DFT results

[N12] cubic Mn2CoAl [F-43m], +1.5% biaxial strain in the (110) plane (remark: doubtful): net spin moment = 0.50 Bohr magnetons per atom; vs experiment: Mn2CoAl (F-43m): net moment 0.482 μB/atom (on a polycrystal)
[LDA] orthorhombic MoIrSi [Pnma]: D(E) averaged from about 0.4 eV below to about 0.4 eV above EF = 0.717 states/eV per atom
[MACE-MPA-0 (machine-learned potential)] tetragonal YRu4Si6 [I-42m]: average volume per atom = 16.5 Å³/atom
[HSE] hexagonal Mn3S2Se [P63mc]: calculated band-gap energy = 1.94 eV
[GGA-PBEsol] tetragonal FeNi5 [P4/mmm], +1% biaxial strain in the (001) plane: net spin moment = 0.95 Bohr magnetons per atom
[SCAN0] monoclinic PbZrO3 [P21/m]: calculated smallest direct gap = 5.045 eV
[r²SCAN] Ti6MnCo [I4/mmm], at 4.5 GPa: lattice parameter along the a axis = 4.176 Å, unit-cell parameter c = 13.37 Å, mass density = 5.712 g/cm³, mean NN distance = 2.606 Å, shortest Mn–neighbor distance in the first coordination shell = 2.544 Å, longest center-to-vertex distance in the Mn coordination polyhedron = 2.544 Å
[GGA-PBEsol] YPt2Sn [P63/mmc], -3% uniaxial strain along [1-100]: D(E) averaged from about 0.2 eV below to about 0.2 eV above EF = 0.442 states/eV per atom, E_strained − E_unstrained = 8.719 meV/atom, uniaxial stress (+ tensile, − compressive) = -4.772 GPa